Computed values

CuWO4 (copper(II) tungstate) (P-1, No. 2), -0.5% uniaxial strain along [010] | DFT (PBE) | length of lattice vector a: 4.859 Å | unit-cell edge length b: 4.915 Å | cell length c: 6.071 Å | mass per unit volume: 7.271 g/cm³ | nearest-neighbor distance averaged over all atoms: 1.868 Å | smallest first-neighbour distance of oxygen: 1.793 Å; vs expt.: CuWO4 (triclinic cuproscheelite, P-1): a = 4.709, b = 5.845, c = 4.884 Å (powder x-ray diffraction, on the paper's own axes); unstrained CuWO4 (P-1): density 7.5 g/cm³ (298 K)
C1 Si7 (P-43m, No. 215), +0.8% biaxial strain in the (111) plane | DFT (PBEsol) | length of lattice vector a: 5.183 Å | mass per unit volume: 2.488 g/cm³ | nearest-neighbor distance averaged over all atoms: 2.127 Å | smallest first-neighbour distance of silicon: 2.003 Å | longest center-to-vertex distance in the Si coordination polyhedron: 2.337 Å | lattice strain perpendicular to the (111) planes: -0.379 %
CuPt-ordered InAlP2, -2.4% biaxial strain in the (0001) plane | DFT (PBEsol) | length of lattice vector a: 3.913 Å | cell length c: 19.95 Å | mass per unit volume: 3.837 g/cm³ | nearest-neighbor distance averaged over all atoms: 2.389 Å | smallest first-neighbour distance of aluminum: 2.350 Å | longest center-to-vertex distance in the Al coordination polyhedron: 2.383 Å
Cs1 Fe3 O6 Rb4 (I-42d, No. 122) | PBE+U | length of lattice vector a: 8.828 Å | cell length c: 15.34 Å